{"compound": "potassium actinium zirconium oxide K2Ac2Zr3O10", "space_group": "I4/mmm", "method": "r2SCAN meta-GGA", "conduction-band density-of-states effective mass [m_e]": 1.0, "effective DOS N_c (T = 300 K) [cm^-3]": 2.6e+19, "energy offset of the second conduction band from the first [eV]": 0.25, "m_h* [m_e]": 5.7, "density of states effective mass of holes [m_e]": 9.7, "effective density of states in the valence band at 300 K [cm^-3]": 7.5e+20}
{"compound": "lithium zinc oxide Li10Zn4O9", "space_group": "P42/nmc", "method": "r2SCAN meta-GGA", "modulus of rigidity [GPa]": 62.2, "elastic modulus [GPa]": 156, "ν": 0.25, "calculated density [g/cm3]": 3.65, "bulk modulus (K) [GPa]": 106, "universal elastic anisotropy (A_U)": 0.10}
{"compound": "Ag4Zn3", "space_group": "P6/mmm", "method": "r2SCAN meta-GGA", "plasma energy [eV]": 7.90, "Fermi velocity v_F (rms) [×10⁵ m/s]": 10.7, "ρ_0 × λ [×10⁻¹⁶ Ω m²]": 8.83, "lowest free-carrier plasma energy [eV]": 7.42, "largest principal plasma frequency [eV]": 8.14, "ρ_0λ along the best axis [×10⁻¹⁶ Ω m²]": 8.34}
{"compound": "Fe2P2O7·2H2O", "space_group": "P21/c", "method": "r²SCAN+U", "average volume per atom [Å3/atom]": 10, "measured": "volume = 9.85 Å³/atom (297 K, diffraction)"}